formula	space group	method	result	experiment
NeV2S4	C2/m	r2SCAN	cell volume per atom 23.3 Å3/atom	-
ZrMnP	P$\bar{6}$2m, hexagonal	r2SCAN	magnetic moment per atom 0.00 μB/atom	ZrMnP (orthorhombic TiNiSi-type, Pnma): saturation moment per atom = 0.6333 μB (single crystal, 50 K, magnetometry)
Li$_{2}$CoInO$_{4}$	C2/m, monoclinic	r²SCAN+U	cell volume per atom 9.4 Å3/atom	-
niobium triiodide	C2/m, monoclinic	r²SCAN+D4	cell volume per atom 35.7 Å3/atom	-
KIr$_{2}$Ge$_{2}$	I4/mmm, tetragonal	r2SCAN	magnetic moment per atom 0.00 μB/atom	-
MnAgAs	P-62m	r2SCAN	volumetric mass density 7.44 g/cm3; atomisation energy per atom 3.12 eV per atom; total density of states (TDOS) at E$_{F}$ 0.194 per eV per atom	-
NaMnSb	P4/nmm	r2SCAN	computed minimum direct band gap 1.27 eV	-
manganese(II) chloride	P$\bar{1}$, triclinic	PBE	volumetric mass density 3.03 g/cm3; energy above the convex hull of competing phases 23 meV/atom; atomisation energy per atom 3.35 eV per atom	MnCl2 (R-3m): cohesive energy = 240.4 kcal/mol; MnCl2 (scacchite, R-3m): density = 2.9 g/cm³
TiNF	Pbcm	HSE06	heat of formation -2.38 eV per atom	-
Mo2HF7	I41md	r²SCAN+U	magnetic moment per atom 0.00 μB/atom	-
Mg$_{4}$CdS$_{5}$	I4/m, tetragonal	r²SCAN+rVV10	volumetric mass density 3.40 g/cm3; energy above the convex hull of competing phases 23 meV/atom; atomisation energy per atom 3.89 eV per atom	-
Hf$_{7}$Ge$_{3}$O$_{20}$	Pban, orthorhombic	r2SCAN	computed minimum direct band gap 5.04 eV	-
Tb3HO4	P-6m2	PBEsol	heat of formation -3.04 eV per atom	-
NaAlS$_{2}$	Pna2$_{1}$, orthorhombic	PBE	cell volume per atom 23.6 Å3/atom	-
ScRuRhSb	P4/nmm, tetragonal	r2SCAN	heat of formation -0.73 eV per atom	-
KAlGe$_{3}$O$_{8}$	P4$_{2}$/m, tetragonal	r²SCAN+rVV10	cell volume per atom 10.3 Å3/atom	-